Simulation summary

| Compound | Symmetry | System | Functional | Remark | Result | lab value |
|---|---|---|---|---|---|---|
| cristobalite-type BPO$_{4}$ | - | -0.5% axial strain in the [100] direction | MACE-MPA-0 (machine-learned potential) | - | volume per atom 11.0 Å^3/atom | unstrained BPO4 (I-4): volume = 10.38 Å³/atom (diffraction) |
| rhombohedral KScPBr | R3m, no. 160 | - | PBE | doubtful | direction-averaged hole mass m$_{h}$ (harmonic mean) 1.687 m_e | - |